* CuSbN2 (I-42d): PBEsol+D3 average volume per atom 13.3 Å^3/atom
* SnTi3O8 (P2), uniaxial strain ε = +0.75% along [100]: GFN1-xTB (tight binding) average volume per atom 9.1 Å^3/atom
* B2 GaCo, P = 10 GPa: CHGNet 0.3.0 (machine-learned potential) average volume per atom 11.4 Å^3/atom; vs experiment: GaCo (Pm-3m) at ambient pressure: volume 11.92 Å³/atom (diffraction)
* Al3In2P5 (R3m), (0001) plane strained biaxially by +2%: GFN1-xTB (tight binding) average volume per atom 24.1 Å^3/atom
* InHg2CuS4 (Cm): N12 average volume per atom 23.2 Å^3/atom
* Zn2PN3 (Cmc21): PET-OMAD-S (machine-learned potential) average volume per atom 10.4 Å^3/atom
* TiTa5NiPt (Pmm2): hybrid DFT (HSE06) average volume per atom 16.5 Å^3/atom
* CSe2 (Pnma), at 4 GPa: HSE06+D3 average volume per atom 23.1 Å^3/atom
* Sr4RaO5 (C2/m): DFT (r2SCAN) average volume per atom 18.5 Å^3/atom
* NiW (Pmma): BLYP average volume per atom 13.9 Å^3/atom
* InCd2AuS4 (I-42m): DFT (PBEsol) average volume per atom 24.2 Å^3/atom
* Ba3Sr3Zn2CdIn3 (Imm2): r2SCAN+D3(BJ) average volume per atom 34.0 Å^3/atom